Formula  Space group  Case  Functional  Remark  Result  experiment
ScLuAl₂O₆  I4̄2m  -  MACE-MPA-0+D3(BJ) (machine-learned potential)  -  softest optical mode frequency at q = 0 (negative if unstable) -261.7 cm^-1  -
ZnSiN2  P-6m2  at 8 GPa  TPSS  -  theoretical E_gap 0.00 eV  -
Ta₅NbC₃N₃  Imm2  -  PBE  -  mean density of states in a window of roughly ±0.4 eV centred on EF 0.321 states/eV per atom  -
WS₂  P6₃mc  -  HSE06  -  theoretical E_gap 0.00 eV  WS2 (phase not stated): band gap 1.4 eV (n-type, approximate value)
Ge3Sn3Si2  Cm  at 4.5 GPa  SCAN  -  total DOS at the Fermi energy 0.016 states/eV per atom  -
HgTiO2Cl2  Pmm2  -  MS2  doubtful: it includes the strain energy of another functional's geometry  formation energy -1.65 eV/atom  -
2H-SnS2  P-3m1  -  optB88-vdW  doubtful: it includes the strain energy of another functional's geometry  formation energy -0.55 eV/atom  formation enthalpy -167 kJ/mol (298 K)
Rb₂Zn₃GeAs₄  C222  -2% isotropic strain within the (001) plane  MS2  doubtful  mean density of states in a window of roughly ±0.2 eV centred on EF 0.092 states/eV per atom  -
WReTe₄  P6̄m2  -  r²SCAN  -  mean density of states in a window of roughly ±0.2 eV centred on EF 0.458 states/eV per atom  -
MgAgNiF6  P-31c  -  PBE+U  -  mean atomic volume 12.3 Å3/atom  -
hcp Pd  P6₃/mmc  -  PBE  -  softest optical mode frequency at q = 0 (negative if unstable) 65.86 cm^-1  -
SnMoSe₄  P6̄m2  -  rev-vdW-DF2  -  formation energy -0.28 eV/atom  -
Al₆Te₂Se₃S  Cm  -  r2SCAN+rVV10  -  theoretical lowest direct bandgap 1.509 eV  -
Ti2InC  P63/mmc  at 3 GPa  LDA (VWN)  -  mean density of states in a window of roughly ±0.2 eV centred on EF 0.307 states/eV per atom  -
InGaAlP3  P3m1  +2% biaxial strain in the (10-10) plane, other dimensions held  HSE06@PBE  -  theoretical lowest direct bandgap 1.772 eV  -
BaSrTi2O6  Amm2  -1.5% uniaxial strain along [001]  PET-OMAD-S+D3(BJ) (machine-learned potential)  doubtful  E_strain 2.023 meV/atom; uniaxial stress (tension positive) -3.954 GPa  -
SnSiGe2  R3m  -1% biaxial strain in the (0001) plane  GFN1-xTB (tight binding)  -  E_strain 2.057 meV/atom; ⟨σ∥⟩ (tension positive) -1.219 GPa  -
Ti₄VC₅  R3̄m  -  PBE  -  mass per unit volume 5.065 g/cc; mean NN distance 2.141 Å; unit-cell parameter a 3.038 Å; cell parameter along the c axis 37.23 Å; average of the 6 shortest interatomic distances from the V site 2.109 Å  -
SnSe  -  ultrathin sheet  PBEsol  -  E_vac − E_CBM 3.48 eV  -
Cd₃SeTe₂  P3m1  -  PET-OMat-S+D3(BJ) (machine-learned potential)  -  Hill-averaged shear modulus GH 12.62 GPa; VRH Young's modulus 34.43 GPa; elastic constant C11 63.89 GPa; elastic constant C12 34.12 GPa; elastic constant C13 29.25 GPa; elastic constant C33 68.34 GPa  -
WRe₇  Pmmm  -  PBE  -  mean density of states in a window of roughly ±0.2 eV centred on EF 0.814 states/eV per atom  -
Mg₅ZnS₆  P4/mmm  -  PBEsol  -  K0 82 GPa  -
Co  I4/mmm  -  SevenNet-l3i5 (machine-learned potential)  -  mean atomic volume 11.0 Å3/atom  Co (Fm-3m): volume 11.13 Å³/atom (diffraction)
YInAlN3  P3m1  -3% biaxial strain in the (0001) plane  PBEsol  -  E_strain 30.29 meV/atom; ⟨σ∥⟩ (tension positive) -14.21 GPa  -